DFT results

Zr2NiAuIn (Cmmm, No. 65) by revPBE → density of states within about 0.2 eV of the Fermi level 0.625 states/eV per atom
AuCdVF6 (P-31c, No. 163) by PBE+U → lattice constant a 5.770 Å, lattice constant c 9.362 Å
rock-salt LaN by WC → calculated band gap 0.00 eV
BaSrCr2O6 (Fm-3m, No. 225), under biaxial strain of +3% in the (001) plane by PET-OMat-S (machine-learned potential) → volume 12.5 Å³/atom
MgScAgTl (F-43m, No. 216) by DFT (r2SCAN) → density of states at the Fermi level 0.360 states/eV per atom, mean Fermi velocity 7.201 10⁵ m/s
simple cubic Ge (Pm-3m) by DFT-PBE → volume 20.2 Å³/atom; vs observed: Ge (Fd-3m): volume = 22.63 Å³/atom (diffraction)
Li6SiWTe8 (P-42m, No. 111), under biaxial strain of -0.8% in the (001) plane by PET-MAD-S 1.6 (machine-learned potential) → volume 35.4 Å³/atom
In4P2AsSb (Amm2, No. 38) by PET-OMat-S (machine-learned potential) → energy of formation -0.17 eV/atom
Al4P3As (Cm, No. 8) by HSE06@PBE → calculated band gap 2.18 eV
GeSi7 (P-43m, No. 215), +2% uniaxial strain parallel to [111] by Tersoff (force field) → lowest optical phonon at the zone centre (negative if imaginary) 201.7 cm⁻¹
GdN (Fm-3m, No. 225), under biaxial strain of -0.5% in the (110) plane by PET-OMat-S (machine-learned potential) (remark: without LO-TO splitting) → top optical phonon 102 cm-1
MgGeO3 (P4mm, No. 99), at 0.5 gigapascals by PBE+D3(BJ) → mean electron mass 0.24 m_e